Rb3MoI6 (Fm-3m), at 15 GPa
functional: r²SCAN+rVV10
net spin moment: 0.30 Bohr magnetons per atom

γ-Co$_{2}$O$_{4}$Si, -3% biaxial strain in the (001) plane
functional: GGA-PBE
remark: doubtful
strain along the (001) plane normal: 2.902 %

Cs$_{3}$CuO (P6$_{3}$/mmc), +0.5% uniaxial strain along [1-100]
functional: GGA-PBEsol
E(ε) − E(0): -0.050 meV/atom

FeSb (P6$_{3}$/mmc), no spin
functional: LAK
DOS within ~0.4 eV of E$_{F}$: 0.940 states/eV per atom

CuNbNiO$_{4}$ (P4$_{1}$22)
functional: r²SCAN
max. atomic spin moment m$_{s}$: 1.670 Bohr magnetons

C$_{2}$SiTi (R3m), +1.6% uniaxial strain along [11-20]
functional: GGA-PBEsol
average strain perpendicular to the loading direction: -0.392 %

TiMn2 (P63/mmc), +1% biaxial strain in the (0001) plane
functional: GGA-PBEsol
a: 4.719 Å
c: 7.647 Å
volumetric mass density: 7.105 g/cm3
average nearest-neighbor distance: 2.446 Å
smallest first-neighbour distance of titanium: 2.729 Å
maximum first-shell bond length around titanium: 2.887 Å
observed: unstrained TiMn2 (P63/mmc): a = 4.82, c = 7.915 Å (diffraction)

GaGd$_{3}$MnS$_{7}$ (P6$_{3}$)
functional: PBE+U
net spin moment: 0.00 Bohr magnetons per atom

TlAsF6 (R-3)
functional: GGA-PBE
hole effective mass m$_{h}$* harmonically averaged over directions: 3.069 m₀

ordered Na$_{0.5}$Li$_{0.5}$TaO$_{2}$ (P$\bar{3}$m1), +1.6% biaxial strain in the (0001) plane, other dimensions held
functional: HSE06@PBE
calculated band gap: 1.99 eV

NbO$_{4}$V (I$\bar{4}$m2), -2.25% uniaxial strain along [001]
functional: GGA-PBE
volume per atom: 12.2 A^3/atom

ordered In$_{0.5}$Al$_{0.5}$P$_{0.5}$As$_{0.5}$ (Pmm2), at 0.5 GPa
functional: GGA-PBE
remark: doubtful
low-frequency dielectric constant: 13.3

As$_{2}$Ga$_{3}$Sb (Cm), +0.8% uniaxial strain along [001]
functional: GGA-PBE
a: 21.75 Å
b lattice parameter: 4.182 Å
c: 7.309 Å
volumetric mass density: 5.104 g/cm3
average nearest-neighbor distance: 2.530 Å
smallest first-neighbour distance of gallium: 2.477 Å

rock-salt MgS
functional: CHGNet 0.3.0 (machine-learned potential)
elastic stiffness constant C$_{11}$: 118.6 GPa
elastic stiffness constant C$_{12}$: 52.81 GPa
elastic stiffness constant C$_{44}$: -3.04 GPa

FeNi (P$\bar{6}$m2)
functional: PET-OMat-S (machine-learned potential)
volume per atom: 11.2 A^3/atom
observed: FeNi (P4/mmm): volume = 11.49 Å³/atom (diffraction)

MgCd4ZnS6 (P3m1), -2.4% biaxial strain in the (10-10) plane
functional: vdW-DF2
electron effective mass m*: 0.17 m₀